| formula | space group | case | theory | remark | result | experiment |
|---|---|---|---|---|---|---|
| monoclinic NbZr5C6(010) surface | C2/m, No. 12 | 4.9 Å thick film | r2SCAN+SOC | - | theoretical energy band gap 0.0 eV | - |
| rhombohedral Ni2PdSi4 | R-3m, No. 166 | - | rMS-RPBEl | doubtful | DOS within ~0.4 eV of EF 0.253 states/eV per atom | - |
| monoclinic Al3Ru5Ti2 | P2/m, No. 10 | - | HISS | - | theoretical energy band gap 0.0 eV | - |
| tetragonal HgCdSe2 | I-42d, No. 122 | neutral Cd vacancy defect, supercell size: 32 atoms, reference: pure elements | vdW-DF | doubtful: it includes the strain energy of another functional's geometry | defect formation enthalpy ΔHf 2.1 eV | - |
| orthorhombic barium triselenide (BaSe3) | Cmcm, No. 63 | (001) slab, 14.6 Å thick film | hybrid DFT (HSE06) | - | theoretical energy band gap 1.4 eV | bulk BaSe3 (P-421m): band gap = 1.6 eV (powder, optical absorption edge) |
| monoclinic Al4Ni2NbTa(010) surface | Cm, No. 8 | 9.4 Å thick film | DFT (r2SCAN) | - | theoretical energy band gap 0.0 eV | - |
| orthorhombic Cd2Mg2S3Te | Cmmm, No. 65 | neutral S vacancy defect (next to 2 Cd and 4 Mg), supercell size: 32 atoms, reference: pure elements | hybrid DFT (HSE06) | doubtful: it includes the strain energy of another functional's geometry | defect formation enthalpy ΔHf 3.1 eV | - |
| tetragonal Zn5Ni4Ir | P4/mmm, No. 123 | - | PET-OMat-S (machine-learned potential) | - | bulk elastic modulus 158 GPa | - |
| monoclinic CdBa2B2O6 | C2/m, No. 12 | - | MACE-MPA-0 (machine-learned potential) | - | average volume per atom 14 Å³ per atom | - |
| tetragonal ZnV8 | I4/mmm, No. 139 | - | hybrid DFT (HSE06) | - | DOS within ~0.4 eV of EF 0.884 states/eV per atom | - |
| trigonal Cu2Pd3Mg | P-3m1, No. 164 | - | DFT-PBEsol | - | DOS within ~0.2 eV of EF 0.216 states/eV per atom; VRH shear modulus G 55.31 GPa; VRH-averaged elastic modulus E 148.3 GPa; elastic modulus C11 264.9 GPa; elastic modulus C12 113.9 GPa; elastic modulus C13 90.90 GPa | - |
| monoclinic Au3O4 | P2_1/c, No. 14 | - | r2SCAN+rVV10 | - | enthalpy of formation -0.1 eV/atom | - |
| rhombohedral TiTa4C5 | R-3m, No. 166 | C-site Si (site 2 of 3), 1 out of 20 | r2SCAN+SOC | - | DOS within ~0.4 eV of EF 0.296 states/eV per atom | - |
| Ba2AuO2Cl | R-3m | Se substituting for Cl, 1 in 7 | DFT (r2SCAN) | - | substitution energy 2.9 eV | - |
| trigonal Mo5V3N8 | P-3m1, No. 164 | N-site Cl (next to 3 Mo and 3 V), 1 out of 16 | MACE-MPA-0 (machine-learned potential) | - | substitution energy 3.0 eV | - |
| A15 AuZr3 | - | neutral Au vacancy defect, supercell size: 32 atoms | DFT (r2SCAN) | - | mean outward relaxation of the nearest neighbours around the defect 0.043 Å; largest host-atom relaxation distance 0.044 Å | - |
| tetragonal WCuBa2O6 | I4/mmm, No. 139 | O-site N (5-fold site), 1 out of 24 | r2SCAN+rVV10 | - | substitution energy 4.9 eV | - |
| orthorhombic Zn2NBr | Pna2_1, No. 33 | N-site C, 1 out of 8 | HLE17 | - | total spin moment per cell 0.995 Bohr magnetons; maximum site-projected spin moment 0.434 Bohr magnetons | - |
| orthorhombic Na3H2I(100) surface | Immm, No. 71 | 8.6 Å thick film | DFT-PBEsol | - | electron affinity χ 1.2 eV | - |
| tetragonal PtK2H4(100) surface | P4_2/mnm, No. 136 | 8.3 Å thick film | DFT (r2SCAN) | - | electron affinity χ 1.6 eV | - |
| BaCuP2O7 | P-1 | - | DFT-PBEsol | - | maximum site-projected spin moment 0.654 Bohr magnetons | - |
| tetragonal In4Pd5Hf | P4/mmm, No. 123 | neutral antisite Hf on the Pd sublattice (site 2 of 3), supercell size: 40 atoms, reference: pure elements | DFT (r2SCAN) | - | defect formation enthalpy ΔHf 1.5 eV | - |
| MgScPtAu | F-43m | - | DFT (r2SCAN) | - | average volume per atom 17 Å³ per atom | - |
| α-SnS | Pnma | Ca substituting for Sn, 1 in 16 | hybrid DFT (HSE06) | - | theoretical width of the largest electronic gap close to EF 1.379 eV; theoretical energy gap between occupied and unoccupied states 1.379 eV | undoped SnS (alpha-SnS, orthorhombic Pnma): band gap = 1.05 eV |